vdW-DF3-opt2 run on YZr2N3 in P-3m1 finished: E_f = -1.99 eV/atom
PET-MAD-S 1.6 (machine-learned potential) run on Al3ScMg2O8 in R-3m finished: vt (polycrystal) = 5.206 km s⁻¹, θD from elastic constants = 799.3 K
SevenNet-0 (machine-learned potential) run on Pd4NbTa3 in I4/mmm finished: E_f = -0.25 eV/atom
PBEsol run on Zn2Mg3O5 in C2/m, +0.75% (010) biaxial strain finished: softest optical mode frequency at q = 0 (negative if unstable) = 131.7 cm⁻¹
HSE06 run on MnPdLaGe2 in I-4m2, +2% (110) biaxial strain finished: softest optical mode frequency at q = 0 (negative if unstable) = 77.38 cm⁻¹
PBEsol run on BiYRa2O6 in C2/m finished: E_f = -2.46 eV/atom
PET-MAD-S 1.6 (machine-learned potential) run on Cd2SrAs2 in R-3m finished: E_f = -0.61 eV/atom
HSE06 run on cinnabar-type mercury telluride, +1.2% shear deformation between [11-20] and [0001] finished: calculated VBM–CBM gap = 1.30 eV [expt.: unstrained HgTe (F-43m): band gap 0 eV (a semimetal, at an unstated temperature)]